DFT results

## HgCdSTe [P3m1]
DFT (r2SCAN) results
remark: without LO-TO splitting
top optical phonon: 255 cm-1

## CuMnO2 [P4/mmm]
DFT (PBEsol) results
net moment: 0.00 μB/atom

## ordered Ga0.5Al0.5N [R-3m]
DFT-LDA results
volume: 8.7 Å³/atom

## HfZr2S6 [P-3m1]
MACE-MPA-0 (machine-learned potential) results
volume: 18.4 Å³/atom

## Au3In2Ag [C2/m], at 2 GPa
DFT (r2SCAN) results
longest distance from Au to its first shell of neighbours: 3.466 Å
change in volume: -2.647 %

## HfRh3 [Pm-3m]
r²SCAN+SOC results
volume: 15.0 Å³/atom
experimental value: volume = 14.96 Å³/atom (diffraction)

## Na5VF9 [Pmc21]
DFT (r2SCAN) results
largest spin moment on one atom: 0.970 μB

## zinc-blende AlP, (110) biaxial strain, ε = -1.2%
GW (G₀W₀@PBE) results
calculated smallest direct gap: 3.981 eV
experimental value: unstrained AlP (F-43m): smallest direct gap = 3.6 eV (298 K, at zone centre)

## TiS [P6_3/mmc]
DFT (r2SCAN) results
remark: doubtful: it includes the strain energy of another functional's geometry
energy of formation: -1.57 eV/atom
experimental value: formation enthalpy = -65 kcal/mol (298 K)

## Ba2ZnSb2 [Ibam], (001) biaxial strain, ε = +0.5%
DFT (PBE) results
volume: 36.3 Å³/atom
experimental value: unstrained Ba2ZnSb2 (Ibam): volume = 35.37 Å³/atom (200 K, diffraction)

## AlB3N3Sb [Pmm2]
revPBE+D3(BJ) results
calculated band gap: 0.00 eV

## InGaN2 [P-4m2], +2% uniaxial strain along [100]
DFT (PBE) results
lattice constant c: 4.783 Å
density: 6.324 g/cm³
mean distance to the nearest neighbour: 2.045 Å
shortest distance from N to its first shell of neighbours: 1.999 Å
longest distance from N to its first shell of neighbours: 2.173 Å
mean transverse strain: -0.543 %

## Ga2PAs [Cm]
GFN1-xTB (tight binding) results
volume: 23.2 Å³/atom

## Ta2MoCo9 [R3m]
revPBE results
remark: doubtful: it includes the strain energy of another functional's geometry
energy of formation: -0.12 eV/atom

## cubic SrTiO3 [Pm-3m], +4.5% biaxial strain parallel to (001), zero out-of-plane strain
DFT-LDA results
lowest optical phonon at the zone centre (negative if imaginary): -256.4 cm⁻¹

## NbMoCN [R3m], (0001) biaxial strain, ε = -2%
DFT (PBE) results
density of states within about 0.2 eV of the Fermi level: 0.360 states/eV per atom
mean Fermi velocity: 5.491 10⁵ m/s
energy relative to the unstrained cell: 15.55 meV/atom
mean in-plane stress, positive in tension: -11.40 GPa

## AuGa3 [Amm2], +3% shear strain between [010] and [100]
DFT (PBEsol) results
density of states within about 0.2 eV of the Fermi level: 0.360 states/eV per atom
mean Fermi velocity: 10.37 10⁵ m/s
energy relative to the unstrained cell: 1.085 meV/atom
shear stress: 0.660 GPa

## ordered Cd0.5Zn0.5Te [I4/mcm]
PET-OMAD-S (machine-learned potential) results
energy of formation: 0.05 eV/atom

## LuY [R-3m]
SevenNet-l3i5 (machine-learned potential) results
shear modulus (Hill average): 15.10 GPa
Young's modulus (Hill average): 40.48 GPa
energy relative to the P-6m2 structure: 16.49 meV/atom
Poisson's ratio (Hill average): 0.340
longitudinal speed of sound in a polycrystal: 2.960 km/s
transverse speed of sound in a polycrystal: 1.457 km/s

## PbTaNb2O6 [Amm2]
DFT (r2SCAN) results
remark: doubtful: it includes the strain energy of another functional's geometry
energy of formation: -2.13 eV/atom

## MgZn2In2O6 [R3m], (0001) biaxial strain, ε = +2.4%
MACE-MPA-0+D3(BJ) (machine-learned potential) results
energy relative to the unstrained cell: 12.12 meV/atom
mean in-plane stress, positive in tension: 5.919 GPa

## NbCoAl2 [P4/mmm], opposite spins on successive (001) layers
DFT (PBEsol) results
density: 6.041 g/cm³
mean distance to the nearest neighbour: 2.714 Å

## BaCaF4 [P4/mmm]
WC results
remark: doubtful
hole mass (harmonic mean over directions): 2.490 m_e

## Ba2AlTaO6 [Fm-3m]
SevenNet-l3i5 (machine-learned potential) results
lowest optical phonon at the zone centre (negative if imaginary): 131.9 cm⁻¹

## cubic Pb2LuNbO6
DFT (PBE) results
remark: doubtful
hole mass (harmonic mean over directions): 2.676 m_e

## TaNbCN [P3m1]
WC results
density of states within about 0.2 eV of the Fermi level: 0.396 states/eV per atom
mean Fermi velocity: 4.618 10⁵ m/s

## ordered Sn0.5Ge2.5N4 [R-3m]
MACE-MPA-0 (machine-learned potential) results
elastic constant C44: 117.5 GPa
Poisson's ratio (Hill average): 0.228
Vickers hardness (empirical estimate): 19.38 GPa
longitudinal speed of sound in a polycrystal: 7.481 km/s
transverse speed of sound in a polycrystal: 4.441 km/s
elastic Debye temperature: 661.8 K

## Ge2N2O [Imm2]
HSE06@PBE results
calculated band gap: 4.12 eV

## In4P2AsSb [Pm]
PET-OMat-S (machine-learned potential) results
bulk modulus: 47 GPa

## Ni2B [I4/mcm], +2% biaxial strain parallel to (110), zero out-of-plane strain
DFT (PBE) results
density of states within about 0.2 eV of the Fermi level: 0.646 states/eV per atom
energy relative to the unstrained cell: 11.64 meV/atom
mean in-plane stress, positive in tension: 10.08 GPa

## CuAlSn2P4 [I-4]
PET-MAD-S 1.6 (machine-learned potential) results
lowest optical phonon at the zone centre (negative if imaginary): 88.70 cm⁻¹

## MoCrBi4 [C2]
PET-OMat-S (machine-learned potential) results
shear modulus (Hill average): 21.94 GPa
Young's modulus (Hill average): 58.19 GPa
Poisson's ratio (Hill average): 0.326
longitudinal speed of sound in a polycrystal: 2.895 km/s
transverse speed of sound in a polycrystal: 1.470 km/s
elastic Debye temperature: 163.8 K